Ba2BiInSe5 in Cmc21
functional: B3LYP
volume: 32.9 Å³ per atom
measured: volume = 30.29 Å³/atom (293 K, diffraction)

chalcopyrite CdSiAs2
functional: vdW-DF3-opt2
calculated band gap: 0.45 eV
measured: band gap = 1.52 eV (chalcopyrite, 300 K, direct, undoped)

elpasolite Cs2NaBiCl6
functional: r2SCAN meta-GGA
lattice constant a: 10.883 Å
measured: a = 10.839 Å (cubic double perovskite, single crystal, 300 K, X-ray diffraction)

Co2TiGa in Fm-3m, No. 225
functional: rev-vdW-DF2
formation energy: -0.53 eV per atom
measured: formation enthalpy = -217 kJ/mol (give or take 0.027, at 298 K, by direct synthesis calorimetry)

brownmillerite Sr2Co2O5 in Ima2, No. 46
functional: r2SCAN+rVV10
cohesive energy: 5.28 eV per atom

Bi2Ge3O9 in P6_3/m, No. 176
functional: r2SCAN meta-GGA
bulk modulus: 48 GPa

Ba2YInSe5 in Cmc2_1, No. 36
functional: BEEF-vdW
formation energy: -1.69 eV per atom

Pd3P2S8 in P-3m1, No. 164
functional: PBE0
formation energy: -0.46 eV per atom

monoclinic CrCl3
functional: optB86b-vdW
net magnetic moment: 0.75 μB per atom
measured: CrCl3 (rhombohedral low-temperature phase, R-3): saturation moment per atom = 0.75 μB (in a saturating field, 2 K, magnetization)

half-Heusler LiCdP in F-43m
functional: DFT-LDA
volume: 17.7 Å³ per atom

K3Ta2AsS11 in Cc, No. 9
functional: r2SCAN meta-GGA
lattice constant a: 14.447 Å
lattice constant b: 12.693 Å
lattice constant c: 9.616 Å
cell angle β: 99.75 degrees

L10 FePt in P4/mmm, No. 123
functional: vdW-DF-cx
remark: in its own antiferromagnetic order
net magnetic moment: 0.00 μB per atom
measured: net moment = 1.7 μB/atom

L12 Mn3Ir in Pm-3m, on the r2SCAN structure
functional: RPA
remark: from α-Mn
formation energy: -0.35 eV per atom

D024 TiPd3 in P63/mmc, on the r2SCAN structure
functional: RPA
remark: from hcp Ti
formation energy: -0.69 eV per atom
measured: formation enthalpy = -260 kJ/mol (powder, direct synthesis calorimetry)

Re2P in Pnma, No. 62
functional: vdW-DF-cx
isotropic shear modulus: 195 GPa
isotropic Young's modulus: 486 GPa
isotropic Poisson's ratio: 0.246
elastic constant C11: 664 GPa
elastic constant C12: 216 GPa
elastic constant C13: 204 GPa

zinc-blende BP
functional: optB88-vdW
isotropic shear modulus: 162 GPa
isotropic Young's modulus: 364 GPa
isotropic Poisson's ratio: 0.123
elastic constant C11: 339 GPa
elastic constant C12: 71.9 GPa
elastic constant C13: 71.9 GPa
measured: shear modulus = 136 GPa, Young's modulus = 362 GPa (polycrystal, nanoindentation), Poisson's ratio = 0.15 (polycrystal, derived from nanoindentation modulus and X-ray bulk modulus), C11 = 315 GPa (cubic, single crystal, 298 K), C12 = 83 GPa (single crystal, picosecond interferometry at room temperature)

CsCl-type TlI in Pm-3m, No. 221
functional: r2SCANh
formation energy: -0.76 eV per atom
measured: TlI (Cmcm): formation enthalpy = -0.6416 eV/atom (298 K)

orthorhombic Ruddlesden–Popper La4Ni3O10 in Cmce, No. 64
functional: PBE+U
volume: 12.8 Å³ per atom
measured: volume = 12.16 Å³/atom (diffraction)

IrO2 in P42/mnm
functional: vdW-DF2
net magnetic moment: 0.00 μB per atom

V in Im-3m
functional: r2SCAN0
volume: 13.7 Å³ per atom
measured: volume = 13.73 Å³/atom (diffraction)

rock-salt EuTe in Fm-3m
functional: B3LYP
static dielectric constant: 13.1
measured: static permittivity = 6.9

BiCuOSe in P4/nmm, No. 129
functional: AM05
isotropic shear modulus: 34.4 GPa
isotropic Young's modulus: 90.9 GPa
isotropic Poisson's ratio: 0.320
elastic constant C11: 150 GPa
elastic constant C12: 67.3 GPa
elastic constant C13: 61.3 GPa
measured: Young's modulus = 78.8 GPa (powder, 300 K), Poisson's ratio = 0.25 (298 K)

Ba2V2Te2O11 in P21/m, on the r2SCAN structure
functional: r2SCAN with independent particles and HSE06's gap, where absorption reaches 1 per μm
calculated optical gap: 4.79 eV

Ta4AlC3 in P63/mmc
functional: r2SCAN meta-GGA
formation energy: -0.58 eV per atom